## α-Si3N4, (0001) biaxial strain, ε∥ = +1%, ε⊥ = 0
PET-OMat-S (machine-learned potential) results
E_strained − E_unstrained: 3.264 meV atom⁻¹
mean in-plane stress (negative in compression): 4.990 GPa

## ScTeCl, sheet, +2% uniaxial strain along a shortest lattice vector, other dimensions held
DFT (r2SCAN) results
electron effective mass m*: 0.88 mₑ

## MgCd2HgSe4 (Cm, #8)
DFT (LDA) results
electron effective mass m*: 0.05 mₑ

## ZrSiO4 (F-43m, #216)
DFT-PBEsol results
remark: without LO-TO splitting
highest-frequency Γ mode without LO–TO splitting: 1045 cm⁻¹
measured: ZrSiO4 (zircon, tetragonal, I41/amd): highest zone-centre phonon = 1008 cm⁻¹ (Raman spectroscopy)

## Cd2CrO4 (I4/mmm, #139)
TPSS results
net magnetic moment μ: 0.28 μB/atom

## SrBPF10 (P-62m)
PET-MAD-S 1.6 (machine-learned potential) results
remark: without LO-TO splitting
highest-frequency Γ mode without LO–TO splitting: 1111 cm⁻¹

## WSSe, sheet
revPBE results
remark: doubtful
electron affinity χ: 3.32 eV

## CaLa2CrO6 (R-3, #148)
DFT-PBEsol results
unit cell dimension a: 5.783 Å
unit-cell parameter c: 13.39 Å
ρ_calc: 5.985 g/cc
average nearest-neighbor distance: 2.039 Å

## Pd3Sn (Pmmn, #59), in the Ag3Sn lattice
DFT (LDA) results
DOS within ~0.2 eV of EF: 0.447 states/eV per atom

## Ru2GeSi (P21), -1% biaxial strain in the (001) plane
SevenNet-l3i5+D3(BJ) (machine-learned potential) results
cell volume per atom: 13.4 Å³/atom

## GaAlO3 (R3c)
DFT-PBEsol results
cell volume per atom: 9.1 Å³/atom

## Li3Ag (I4/mmm, #139)
PBE+D3(BJ) results
ΔEf: -0.16 eV atom⁻¹